Simulation summary

ZnCdAl4Se8 [C2]; PBEsol (remark: doubtful); directional harmonic mean hole mass ⟨1/m_h*⟩⁻¹ 0.405 m_0
CCrSiTi [#160]; r²SCAN; D_calc 4.902 g/cc; mean distance to the closest neighbouring atom 2.148 Å; a 2.962 Å; c-axis length 18.73 Å; average distance from the Cr site to its 3 nearest neighbors 1.976 Å
Mo2PtAg [Pmm2], -2% uniaxial strain along [001]; PET-OMAD-S (machine-learned potential); volume 15.1 Å^3/atom
AlGaP₂ [#8], biaxially strained by +1.6% in the (001) plane; PET-MAD-S 1.6 (machine-learned potential); volume 20.8 Å^3/atom
KS₂Ti [#166]; MACE-MPA-0 (machine-learned potential); volume 21.0 Å^3/atom
NiRe₂Sn [#40]; PBE; volume 15.4 Å^3/atom
O₅SbTa [#63], at p = 6 GPa; optB88-vdW; calculated lowest direct bandgap 2.005 eV
CrN₂Zr [#164], lattice parameters set to ZrMoN₂ values; HSEsol; maximum local spin moment 2.436 μ_B
NaCuInGaO4 [P3m1]; r²SCAN; N(E_F) 0.126 states/eV per atom
ZnIn₂S₄ (zinc indium sulfide) [#227]; LDA; a 10.49 Å; D_calc 4.865 g/cc; mean distance to the closest neighbouring atom 2.408 Å; minimum first-shell distance around S 2.337 Å; distance from S to its farthest first-shell neighbor 2.587 Å; vs expt.: a = 10.622 Å, density = 4.74 g/cm³ (spinel, prepared at 40 kbar and 670 K, quenched)
ZrN (zirconium nitride) [#216]; r²SCAN; volume 15.3 Å^3/atom; vs expt.: ZrN (Fm-3m): volume = 11.99 Å³/atom (diffraction)
GeO₄Si [#9], biaxially strained by +1% in the (100) plane; rigid-ion Morse (force field); volume 15.5 Å^3/atom
Ti (titanium) [#225]; PBE; density of states within about 0.2 eV of the Fermi energy 1.636 states/eV per atom; ⟨v_F⟩ 3.565 10⁵ m/s; arithmetic mean of the Voigt and Reuss shear moduli 34.77 GPa; Hill-averaged Young's modulus 94.39 GPa; elastic tensor component C11 132.2 GPa; elastic tensor component C12 99.37 GPa; vs expt.: Ti (P63/mmc): Young's modulus = 106 GPa (99.8-99.9% pure); Ti (phase not stated): shear modulus = 44 GPa (298 K, from measured Young's modulus and Poisson's ratio, impulse excitation)
LiP₅YZn₆ [#107], at p = 0.5 GPa; PBE+D3(BJ); density of states within about 0.4 eV of the Fermi energy 0.238 states/eV per atom
In₄P₃Sb [#215]; GFN1-xTB (tight binding); arithmetic mean of the Voigt and Reuss shear moduli 15.62 GPa; Hill-averaged Young's modulus 43.25 GPa; elastic tensor component C11 78.92 GPa; elastic tensor component C12 54.04 GPa; elastic tensor component C44 18.19 GPa; ν_H 0.384
AlB3As4 [P-43m]; PET-OMAD-S (machine-learned potential); lowest zone-center optical phonon frequency (negative if imaginary) 128.4 cm-1
α-tin, +1.6% [001] uniaxial strain; PBE; D_calc 5.320 g/cc; mean distance to the closest neighbouring atom 2.888 Å; minimum first-shell distance around Sn 2.888 Å; distance from Sn to its farthest first-shell neighbor 2.888 Å; average transverse strain -0.534 %; vs expt.: unstrained Sn (gray tin, Fd-3m): density = 5.75 g/cm³
As₃Cr₂Mn [#164]; SevenNet-0 (machine-learned potential); arithmetic mean of the Voigt and Reuss shear moduli 33.30 GPa; Hill-averaged Young's modulus 85.74 GPa; elastic tensor component C11 104.3 GPa; elastic tensor component C12 57.74 GPa; elastic tensor component C13 45.99 GPa; elastic tensor component C33 98.78 GPa
AlGaMn₄P₄ [#12]; PBE; net spin moment 0.21 μB/atom
GeSSe [#9]; HSE06; calculated bandgap energy 2.88 eV
CrN₂Ta [#123], (110)-layered antiferromagnetic order; TPSS; density of states within about 0.4 eV of the Fermi energy 0.452 states/eV per atom; maximum local spin moment 2.601 μ_B
Mg3Bi [Pm-3m]; PBE; elastic tensor component C44 17.10 GPa; ν_H 0.350; polycrystalline longitudinal sound velocity 3.481 km/s; speed of sound (shear waves, polycrystal) 1.672 km/s; Debye temperature (elastic) 192.8 K
Al3Ta3N8 [Pm], +1.5% biaxial strain in the (001) plane; HSE06@PBE; calculated bandgap energy 3.35 eV
Ge₈Pd₅Pt₃ [#6], biaxially strained by +0.5% in the (100) plane; PBE; a 5.780 Å; unit cell dimension b 3.697 Å; c-axis length 12.58 Å; D_calc 10.49 g/cc; mean distance to the closest neighbouring atom 2.515 Å; minimum first-shell distance around Pd 2.509 Å
AuC₄Co [#166]; PBEsol; D_calc 8.982 g/cc; mean distance to the closest neighbouring atom 1.989 Å; a 3.251 Å; c-axis length 18.42 Å; average distance from the Au site to its 8 nearest neighbors 2.269 Å
CsYHf2O6 [P4/mmm]; PBE; effective mass of electrons 0.52 m_0
CrMoN₂ [#194]; PBE (remark: doubtful); a 2.813 Å; c-axis length 10.72 Å; D_calc 7.951 g/cc; mean distance to the closest neighbouring atom 2.091 Å
FeGeTa [#189], FM state; PBEsol; a 6.189 Å; c-axis length 3.745 Å; D_calc 12.40 g/cc; mean distance to the closest neighbouring atom 2.472 Å
P₂O₃ (phosphorus trioxide) [#227]; LDA; directional harmonic mean hole mass ⟨1/m_h*⟩⁻¹ 3.497 m_0
Si₃Sn [#160], lattice parameters set to GeSi₃ values; PBE; lowest zone-center optical phonon frequency (negative if imaginary) 54.72 cm-1
Ge₃Sn [#156], -1.2% [0001] uniaxial strain; LDA; volume 25.2 Å^3/atom
Br₃GaK [#161]; PBE; volume 31.8 Å^3/atom